DFT results

Calculations on the Fe₂Ga₃ (0001) surface (P3̄m1) (9.8 Å thick film) with r2SCAN yield a surface energy of 1.8 J/m². Calculations on the Mn₃Pt₂Ni₅ (110) surface (Pmmm) (4.2 Å thick film) with HSE03 (remark: doubtful: the k-mesh, or the interpolation on it, may be too coarse) yield a work function of 4.4 eV. With LDA, we obtain for a neutral As vacancy (site 4 of 5) in InGa6P2As5 (Cm) (42-atom cell, from the pure elements) (remark: doubtful: it includes the strain energy of another functional's geometry) a defect formation energy of 3.5 eV. With HSE06, we obtain for hydrogen incorporated on the oxygen sublattice in fluorite cerium(IV) oxide (1 out of 32) (remark: doubtful: it includes the strain energy of another functional's geometry) a substitution energy of 4.0 eV. Calculations on Ba₃NiN₂O (P4/mmm) with LC-ωPBE yield a calculated widest gap near the Fermi level of 6.091 eV, a calculated gap between filled and empty levels of 6.091 eV and a largest spin moment on one atom of 1.237 μB. Calculations on a thin (101̄1)-oriented layer of Fe₃AlGe (~8 Å thick, indexed on the ordered crystal's axes) with PBEsol yield a net moment of 1.0 μB per atom. Calculations on the neutral indium vacancy (13-fold site) in Pd₅In₆ (C2/m) (33-atom simulation cell) with LDA yield a density of states within about 0.4 eV of the Fermi level of 0.378 states/eV per atom. Calculations on a thin (101)-oriented layer of WRh₃Al₂ (thickness ≈ 11 Å, indexed as {301} in the underlying tetragonal cell, Ga substituted for the outermost Al) with r2SCAN yield a density of states within about 0.2 eV of the Fermi level of 0.447 states/eV per atom. Calculations on Co₂CuNiP₂ (P4̄m2) with PBEsol yield a density of states within about 0.4 eV of the Fermi level of 0.477 states/eV per atom and an energy of mixing from CoNiP and CoCuP in the P4/nmm structure of 4.927 meV/atom. Calculations on palladium incorporated on the germanium sublattice in L12 Ni₃Ge (Pm3̄m) (1 out of 8) with r2SCAN+rVV10 yield a density of states within about 0.4 eV of the Fermi level of 0.781 states/eV per atom, a spin polarisation near the Fermi level of -30.51 %, a net spin moment of the cell of 4.396 μB and a largest spin moment on one atom of 0.209 μB. With PBEsol+SOC, we obtain for Ni₈Sb (I4/mmm) a density of states within about 0.2 eV of the Fermi level of 1.439 states/eV per atom, a largest spin moment on one atom of 0.285 μB and a largest orbital moment on one atom, in size of 0.022 μB. Calculations on the (110) surface of NaLi2Sb (Fm-3m) (16.7 Å film) with HSE06 yield a calculated band gap of 1.3 eV. Calculations on iron incorporated on the ruthenium sublattice in La₃Ru (Pnma) (1 out of 8) with HSE06 yield a density of states within about 0.4 eV of the Fermi level of 0.847 states/eV per atom. With vdW-DF3-opt1, we obtain for a neutral Cu interstitial in Cd2ZnTe3 (P1) (36-atom cell, from the pure elements) (remark: doubtful: it includes the strain energy of another functional's geometry) a defect formation energy of 1.9 eV. With PBEsol, we obtain for the platinum monoboride (100) surface (I4/mmm) (3.8 Å thick film) a calculated band gap of 0.0 eV. Calculations on Hf₂CoGe₂ (Cmmm) with r2SCAN+rVV10 yield a density of states within about 0.4 eV of the Fermi level of 0.430 states/eV per atom. With PET-OMat-S (machine-learned potential), we obtain for the neutral tungsten vacancy (5-fold site) in Ta₂W₂S₇Te (P1) (relative to the pure elements, supercell of 24 atoms) (remark: doubtful: it includes the strain energy of another functional's geometry) a defect formation energy of 4.1 eV. Calculations on HfS3 (P21/m) with HSE06 yield a calculated widest gap near the Fermi level of 2.051 eV and a calculated gap between filled and empty levels of 2.051 eV. Experimentally, it has an optical gap of 1.95 eV (ZrSe3 type, diffuse reflectance spectroscopy). Calculations on silver incorporated on the gold sublattice in Nb₃Au (P4/mmm) (1 out of 8) with HSEsol yield a density of states within about 0.4 eV of the Fermi level of 0.737 states/eV per atom. With SCAN+rVV10, we obtain for In₄Ga₂B₂As₇N (Cm) (far configuration) (remark: doubtful: it includes the strain energy of another functional's geometry) an interaction energy of the pair (negative for attraction) of -0.175 eV. Calculations on the ScPt₃Ga₃ (0001) surface (R3̄) (11.7 Å thick film) with r2SCAN yield a surface energy of 1.3 J/m². Calculations on a (110) film of ZrTiCoPd (about 8 Å thick (on the ordered crystal's own axes), with Ir for the outermost Co) with SCAN+rVV10 yield a calculated band gap of 0.0 eV. With HSE06, we obtain for Pt₆Cu₅Sb (Immm) (remark: doubtful: it includes the strain energy of another functional's geometry) an energy of formation of -0.3 eV per atom. With PET-MAD-S 1.6 (machine-learned potential), we obtain for TaPt4 (I4/m) a shear modulus (Hill average) of 89.01 GPa, a Young's modulus (Hill average) of 234.1 GPa, an elastic constant C11 of 311.0 GPa, an elastic constant C12 of 143.8 GPa, an elastic constant C13 of 173.1 GPa and an elastic constant C33 of 295.3 GPa. With r2SCAN+rVV10, we obtain for phosphorus incorporated on the oxygen sublattice in a sheet of HPbOI (16.7% P doping) a calculated gap between filled and empty levels of 0.000 eV. With optB86b-vdW, we obtain for the anti-CdCl2-type yttrium hypocarbide (101̄1) surface (15.2 Å thick film) a work function of 3.0 eV. As measured, Y2C (R-3m) has a work function of 2.9 eV (polycrystal, photoelectron spectroscopy). With r2SCAN, we obtain for Mg₃Pt₄Zn (C2/m) a lattice constant a of 5.866 Å, a lattice constant b of 5.864 Å and a lattice constant c of 7.604 Å. Calculations on the neutral fluorine interstitial in In₈PAs₆Sb (Pmm2) (relative to the pure elements, supercell of 32 atoms) with BEEF-vdW (remark: doubtful: it includes the strain energy of another functional's geometry) yield a defect formation energy of -2.2 eV. With PBEsol, we obtain for Yb₂Co₃NiSi₄ (C222) a mean distance from Co to its 4 nearest neighbours of 2.244 Å. Calculations on cesium incorporated on the potassium sublattice in KAg₂AlF₆ (R3̄) (1 out of 4) with optB88-vdW yield a calculated widest gap near the Fermi level of 2.466 eV and a calculated gap between filled and empty levels of 2.466 eV. Calculations on barium incorporated on the strontium sublattice in alpha-strontium carbodiimide (1 out of 8) with r2SCAN yield a substitution energy of 0.3 eV. Calculations on iron incorporated on the copper sublattice in AgCu₄ (C2/m) (1 out of 24) with r2SCAN yield a density of states within about 0.4 eV of the Fermi level of 0.312 states/eV per atom, a spin polarisation near the Fermi level of -14.66 %, a net spin moment of the cell of 3.024 μB and a largest spin moment on one atom of 3.118 μB.